Compound, Symmetry, Case, Method, Mean atomic volume [Å3/atom], expt.
Rh2Co3Ni, C2/m, -1% uniaxial strain along [001], HSE12s, 14, -
rhombohedral germanium monotelluride, -, under biaxial strain of +0.5% in the (0001) plane, PET-MAD-S 1.6 (machine-learned potential), 28, unstrained GeTe (Fm-3m): volume 26.81 Å³/atom (diffraction)